First-principles data

Bi<sub>2</sub>InTl in P4/mmm | PBE | E<sub>form</sub>: 0.0 eV/atom
Sc<sub>4</sub>Y<sub>3</sub>N<sub>7</sub> in Cm | PBE | E<sub>form</sub>: -1.8 eV/atom
Tl<sub>6</sub>PSbO<sub>6</sub> in Cm | PBE | E<sub>form</sub>: -1.0 eV/atom
IrPtGeSi in Pm | PBE | E<sub>form</sub>: -0.5 eV/atom
InNi<sub>2</sub>Sb in Immm | PET-OMat-S (machine-learned potential) | E<sub>form</sub>: 0.1 eV/atom
VRuO<sub>4</sub> in Cmmm | PBEsol | E<sub>form</sub>: -1.8 eV/atom
TiHfSr<sub>2</sub>O<sub>6</sub> in P4/m | PBEsol | E<sub>form</sub>: -3.4 eV/atom
GaMgTe<sub>2</sub>I in P2/m | PBE | E<sub>form</sub>: -0.5 eV/atom
C49-titanium disilicide | PBE (remark: doubtful: it includes the strain energy of another functional's geometry) | E<sub>form</sub>: -0.6 eV/atom [lab value: TiSi2 (Fddd): formation enthalpy = -171 kJ/mol (solute-solvent drop calorimetry)]
AlInB<sub>2</sub>N<sub>4</sub> in P3m1 | LDA (remark: doubtful: it includes the strain energy of another functional's geometry) | E<sub>form</sub>: -0.2 eV/atom
Sn2GeSiO8 in C2/m | LDA | E<sub>form</sub>: -2.3 eV/atom
PdSe in P63mc | r2SCAN | E<sub>form</sub>: -0.1 eV/atom
ZrSn<sub>2</sub>SiGe<sub>4</sub> in Cm, Cm order with 0% unlike pairs | PET-OMAD-S (machine-learned potential) | E<sub>form</sub>: 0.1 eV/atom
NaLiO in P63/mmc | PBE | E<sub>form</sub>: -1.4 eV/atom
CoSc<sub>5</sub>Sb<sub>3</sub> in P6<sub>3</sub>/mcm | LDA (remark: doubtful: it includes the strain energy of another functional's geometry) | E<sub>form</sub>: -0.8 eV/atom
GaCuSi<sub>2</sub>O<sub>6</sub> in C2/c | PBEsol | E<sub>form</sub>: -2.2 eV/atom
TaSbO<sub>5</sub> in Amm2 | SevenNet-l3i5 (machine-learned potential) | E<sub>form</sub>: -2.0 eV/atom
WC-type molybdenum monocarbide | PET-MAD-S 1.6 (machine-learned potential) | E<sub>form</sub>: -0.2 eV/atom [lab value: formation enthalpy = -8.4 kJ/mol (simple hexagonal, 298 K)]
AlFeLa<sub>2</sub>O<sub>6</sub> in I4/m | PBEsol (remark: doubtful) | E<sub>form</sub>: -2.9 eV/atom
fluorite hafnium dioxide | r2SCAN (remark: doubtful: it includes the strain energy of another functional's geometry) | E<sub>form</sub>: -3.8 eV/atom [lab value: HfO2 (monoclinic, P21/c): formation enthalpy = -1144.7 kJ/mol (298 K)]
Al<sub>2</sub>V<sub>8</sub>C<sub>3</sub>N<sub>3</sub> in P3m1 | PBE | E<sub>form</sub>: -0.7 eV/atom
AlGa<sub>2</sub>NAs<sub>2</sub> in Imm2 | PBE | E<sub>form</sub>: -0.3 eV/atom
Ni<sub>3</sub>Fe<sub>13</sub> in P4/mmm | AM05 (remark: doubtful: it includes the strain energy of another functional's geometry) | E<sub>form</sub>: 0.0 eV/atom
SnInAu<sub>3</sub> in P2/m | PBEsol | E<sub>form</sub>: -0.1 eV/atom